| formula | space group | case | theory | remark | result | lab value |
|---|---|---|---|---|---|---|
| rhombohedral Li2TaNbSe6 | R3, rhombohedral | - | SevenNet-0 (machine-learned potential) | - | lowest optical phonon at the zone centre (negative if imaginary) 50.00 cm⁻¹ | - |
| zinc-blende InAs | F-43m | -4.5% biaxial strain in the (001) plane, other dimensions held | PBEsol+D3 | - | lowest optical phonon at the zone centre (negative if imaginary) 244.2 cm⁻¹ | - |
| cubic palladium silicide | Fm-3m, cubic | +1.5% biaxial strain parallel to (001) | r²SCAN | - | lowest optical phonon at the zone centre (negative if imaginary) 175.0 cm⁻¹ | - |
| rhombohedral HfTi3C3N | R3m, rhombohedral | - | PET-OMat-S (machine-learned potential) | - | lowest optical phonon at the zone centre (negative if imaginary) 113.3 cm⁻¹ | - |
| trigonal Co4Ag3Al7 | P3m1, trigonal | - | EAM (force field) | doubtful: it relaxed to a cell whose proportions differ from the given one's by over 8% | lowest optical phonon at the zone centre (negative if imaginary) 22.11 cm⁻¹ | - |
| trigonal InBN2 | P3m1, trigonal | - | PET-OMat-S (machine-learned potential) | - | lowest optical phonon at the zone centre (negative if imaginary) 169.1 cm⁻¹ | - |
| Cd2BeSe3 | P3m1 | - | GGA-PBEsol | - | lowest optical phonon at the zone centre (negative if imaginary) 29.50 cm⁻¹ | - |
| Li3LaBi2 | P-3m1 | -1% biaxial strain in the (0001) plane | PET-OMat-S (machine-learned potential) | - | lowest optical phonon at the zone centre (negative if imaginary) 62.52 cm⁻¹ | - |
| trigonal SnPBr | P3m1, trigonal | under 2 GPa | r²SCAN+rVV10 | - | lowest optical phonon at the zone centre (negative if imaginary) 38.55 cm⁻¹ | - |
| trigonal ZrTa | P-3m1, trigonal | - | PBE+D3(BJ)-ATM+SOC | - | lowest optical phonon at the zone centre (negative if imaginary) -94.37 cm⁻¹ | - |
| SnSi2Ge3 | I-4m2 | +2% biaxial strain in the (001) plane | GFN1-xTB (tight binding) | - | lowest optical phonon at the zone centre (negative if imaginary) 49.37 cm⁻¹ | - |
| tetragonal hafnium oxide | P42/nmc, tetragonal | -2% biaxial strain parallel to (001) | CHGNet 0.3.0 (machine-learned potential) | - | lowest optical phonon at the zone centre (negative if imaginary) -94.18 cm⁻¹ | - |
| hexagonal Co6AgNi | P-6m2, hexagonal | - | EAM (force field) | - | lowest optical phonon at the zone centre (negative if imaginary) 98.99 cm⁻¹ | - |
| RbCdSb | P4/nmm | +2.4% biaxial strain in the (001) plane, other dimensions held | GGA-PBEsol | - | lowest optical phonon at the zone centre (negative if imaginary) 40.43 cm⁻¹ | - |
| monoclinic PbSi5N8 | Pm, monoclinic | - | GFN1-xTB (tight binding) | - | lowest optical phonon at the zone centre (negative if imaginary) 70.28 cm⁻¹ | - |
| trigonal Mo2S2SeTe | P3m1, trigonal | +3% biaxial strain in (0001), no Poisson relaxation | PBE+D3(BJ) | - | lowest optical phonon at the zone centre (negative if imaginary) 29.98 cm⁻¹ | - |
| L10 PtZn | P4/mmm | - | GGA-PBE | - | lowest optical phonon at the zone centre (negative if imaginary) 147.5 cm⁻¹ | - |
| Zn2SeTe | P-4m2 | - | GGA-PBEsol | - | lowest optical phonon at the zone centre (negative if imaginary) 56.75 cm⁻¹ | - |
| tetragonal TaVCN | P4/mmm, tetragonal | - | PET-MAD-S 1.6 (machine-learned potential) | - | lowest optical phonon at the zone centre (negative if imaginary) -171.0 cm⁻¹ | - |
| orthorhombic Ta2W2GeSi7 | Imm2, orthorhombic | - | PET-OMat-S (machine-learned potential) | - | lowest optical phonon at the zone centre (negative if imaginary) 126.8 cm⁻¹ | - |
| rhombohedral Y2Sc3In2N7 | R3m, rhombohedral | - | PET-OMat-S+D3(BJ) (machine-learned potential) | - | lowest optical phonon at the zone centre (negative if imaginary) 63.30 cm⁻¹ | - |
| trigonal NiPd | P-3m1, trigonal | - | SevenNet-l3i5 (machine-learned potential) | - | lowest optical phonon at the zone centre (negative if imaginary) 38.97 cm⁻¹ | - |
| tetragonal CoNiAl2 | P4/mmm, tetragonal | under 16 GPa | r²SCAN | - | lowest optical phonon at the zone centre (negative if imaginary) 219.4 cm⁻¹ | - |
| Y2Sc3Al2N7 | Imm2 | - | PET-MAD-S 1.6+D3(BJ) (machine-learned potential) | - | lowest optical phonon at the zone centre (negative if imaginary) -220.0 cm⁻¹ | - |
| HgPtF6 | R-3m | - | GGA-PBEsol | - | lowest optical phonon at the zone centre (negative if imaginary) -60.22 cm⁻¹ | - |
| SrSc2TiO6 | Imm2 | - | GGA-PBEsol | - | lowest optical phonon at the zone centre (negative if imaginary) 104.0 cm⁻¹; mean electronic relative permittivity 4.874; long-wavelength refractive index (mean over directions) 2.208 | - |
| ThHg2 | P63/mmc | - | MACE-MPA-0 (machine-learned potential) | doubtful: it relaxed to a cell whose proportions differ from the given one's by over 8% | lowest optical phonon at the zone centre (negative if imaginary) 42.75 cm⁻¹ | - |
| 3R-tungsten disulfide | R3m, rhombohedral | - | optB88-vdW | - | lowest optical phonon at the zone centre (negative if imaginary) 289.1 cm⁻¹ | - |
| TiC | P63mc | on the lattice of SnC | MACE-MPA-0 (machine-learned potential) | - | lowest optical phonon at the zone centre (negative if imaginary) -97.56 cm⁻¹ | - |
| trigonal In2Al4PAs5 | P3m1, trigonal | - | PET-OMat-S (machine-learned potential) | - | lowest optical phonon at the zone centre (negative if imaginary) 25.54 cm⁻¹ | - |
| Rb2FBr | P4/mbm | at 4 GPa | GGA-PBE | - | lowest optical phonon at the zone centre (negative if imaginary) -38.24 cm⁻¹; mean electronic relative permittivity 2.642 | - |
| rhombohedral LaAlO3 | R-3c | - | GGA-PBEsol | - | lowest optical phonon at the zone centre (negative if imaginary) 26.42 cm⁻¹; mean electronic relative permittivity 4.755; long-wavelength refractive index (mean over directions) 2.180; birefringence (extraordinary less ordinary index) -0.018 | electronic permittivity = 4.51 (perovskite, single crystal, FTIR reflectivity with factorized TO-LO fit), refractive index = 2 (single crystal, at 611 nm) |